Calculated properties

YAgSi in P-6m2 by GGA-PBEsol -> atomic volume 19.6 Å3/atom
zincblende zinc monosulfide, -1% uniaxial strain along [001] by r²SCAN -> atomic volume 19.5 Å3/atom; vs measured: unstrained ZnS (F-43m): volume 19.84 Å³/atom (diffraction)
gallium orthoniobate in P2/c, no. 13 by SevenNet-l3i5 (machine-learned potential) -> formation energy per atom -2.24 eV/atom
ordered CsAuZn0.5Hg0.5Te2 in C222, no. 21 by GGA-PBEsol -> electron effective mass 0.27 mₑ
MgGeSe3 in R-3, no. 148 by r²SCAN -> atomic volume 22.5 Å3/atom
ordered In0.8Ga0.2P0.2As0.8 in R3m, no. 160 by r²SCAN -> minimum optical phonon frequency ω_min at the Γ point (imaginary modes negative) 34.46 1/cm
LaAuZn in P-6m2, no. 187 by GGA-PBEsol -> N(E) within ~0.2 eV of E_F 0.677 states/eV per atom, Fermi-surface average of v_F 4.504 10⁵ m/s
Cs2AgI in R3m, no. 160 by GGA-PBEsol -> electron effective mass 0.36 mₑ
CsB2NbO6 in R-3m, no. 166 by r²SCAN (remark: doubtful) -> electron effective mass 1.15 mₑ
ordered Mg0.2Zn0.8S in I-4m2, no. 119 by GGA-PBEsol -> harmonic mean of the directional hole effective masses 0.435 mₑ, Hill-averaged shear modulus G_H 29.69 GPa, modulus of elasticity (Hill average) 78.57 GPa, elastic stiffness constant C11 124.5 GPa, elastic stiffness constant C12 35.51 GPa
WPtS3Te in P3m1, no. 156, on the lattice of VPtS3Te by r2SCAN+rVV10 -> mean nearest-neighbour distance 2.460 angstrom, mean bond length between the W site and its 3 nearest neighbours 2.422 angstrom
FeCuAl in P4/nmm, no. 129 by LDA (VWN) -> calculated band gap 0.00 eV
Si4C3Ge in Pmm2, no. 25 by GGA-PBEsol -> N(E) within ~0.2 eV of E_F 0.101 states/eV per atom
Te2P2Se in R-3m by MACE-MPA-0+D3(BJ) (machine-learned potential) -> Hill-averaged shear modulus G_H 20.13 GPa, modulus of elasticity (Hill average) 51.38 GPa, elastic stiffness constant C11 72.17 GPa, elastic stiffness constant C12 22.72 GPa, elastic stiffness constant C13 24.80 GPa, elastic stiffness constant C33 56.83 GPa
LiLaTe2 in P3m1, no. 156 by r²SCAN -> formation energy per atom -1.61 eV/atom
Hf3TaN4 in Pmm2, +2.25% uniaxial strain along [100], other dimensions held by r2SCAN+D3(BJ)-ATM -> calculated band gap 0.00 eV
chromium disilicide in I4/mmm, no. 139 by DFT-LDA -> formation energy per atom -0.41 eV/atom; vs measured: CrSi2 (C40, P6222): formation enthalpy -24 kcal/mol
CsGdO2 in P63/mmc, no. 194 by HSE (remark: without LO-TO splitting) -> highest phonon wavenumber at q = 0 (without LO–TO splitting) 466 1/cm
ordered Ga0.75Al0.25P0.5Sb0.5 in Pmm2, no. 25 by optPBE-vdW -> minimum optical phonon frequency ω_min at the Γ point (imaginary modes negative) 47.58 1/cm
HfGeO4 in P21212 by r²SCAN -> formation energy per atom -2.70 eV/atom
vanadium(IV) telluride in P-3m1, no. 164, +3.6% shear strain between [1-100] and [0001] by r2SCAN+SOC (remark: doubtful: the cells may be in different spin or electronic states, so their differences needn't come from the stated change) -> N(E) within ~0.2 eV of E_F 0.701 states/eV per atom, maximum local spin moment 1.673 Bohr magnetons
KBiSTe in R3m, no. 160 by PET-OMat-S+D3(BJ) (machine-learned potential) -> minimum optical phonon frequency ω_min at the Γ point (imaginary modes negative) 72.60 1/cm, isotropic average of the lattice thermal conductivity tensor at 300 K 1.669 W/mK, κ_L perpendicular to c at 300 K 1.873 W/mK, c-axis lattice thermal conductivity at 300 K 1.263 W/mK, average lattice thermal conductivity of the isotopically pure crystal at 300 K 1.675 W/mK
Fr2PI3Br2 in Cm, no. 8 by HSE -> density 4.339 g/cm3, mean nearest-neighbour distance 2.934 angstrom, unit-cell edge length a 10.55 angstrom, b lattice parameter 11.97 angstrom, c lattice constant 8.087 angstrom, β (conventional cell) 130.3 °
Ba2LiCu in P4/mmm by GGA-PBEsol -> N(E) within ~0.2 eV of E_F 0.942 states/eV per atom, Hill-averaged shear modulus G_H 9.22 GPa, modulus of elasticity (Hill average) 23.15 GPa, elastic stiffness constant C11 32.35 GPa, elastic stiffness constant C12 9.16 GPa, elastic stiffness constant C13 11.28 GPa